Computed values

crystal, symmetry, system, functional, calculated smallest direct gap [eV], lab value
HfNiSn half-Heusler, -, -3% axial strain in the [111] direction, GW (G0W0 from PBEsol), 1.631, -
In2S6Zn3, P3m1, +3.6% equibiaxial strain in (0001), HSE06@PBE, 1.401, unstrained In2S6Zn3 (P3m1): band gap = 2.8 eV (optical absorption)
HfO8Ti2Zr, C222, +0.75% equibiaxial strain in (001), PBEsol+U, 2.726, -
KLaO6TiZr, I-4, -1.5% equibiaxial strain in (001), HSE03, 4.004, -
AlIn4P5, R3m, using the In4AlAs5 cell parameters, LDA, 0.376, "Al0.2In0.8P (P63mc): band gap = 1.8 eV (nanostructure, 300 K, broad cathodoluminescence peak assigned to the shell)"
CdO2Zn, R3m, using the MgZnO2 cell parameters, r²SCAN+rVV10, 0.273, -
Ba2O6SnTi, Fm-3m, -, HSE06, 4.605, -
As5Ga3In3P, Pmm2, +1.5% axial strain in the [001] direction, PBEsol0, 1.446, -
In2GaAlO6, Cm, +3% biaxial strain in the (001) plane, PBEsol, 1.185, -
Ga5In3Se5Te3, P3m1, -, r²SCAN+rVV10, 0.167, -
KMgP, P4/nmm, -, GW (G0W0 from PBE), 2.543, -
HfZr3O8, Amm2, -2% biaxial strain in the (001) plane, HSE06@PBE, 6.408, -
paraelectric LiNbO3, -, -, revPBE, 2.486, LiNbO3 (R3c): smallest direct gap = 4.12 eV (optical absorption)
In6S3Se2Te, Cm, -1.2% axial strain in the [100] direction, HSE06@PBE, 1.081, -
HfO4Ti, C2/m, +1% equibiaxial strain in (010), HSE06, 4.502, -
CsLuC2O6, C2/c, "+2% uniaxial strain along [100], other dimensions held", PBEsol, 4.567, -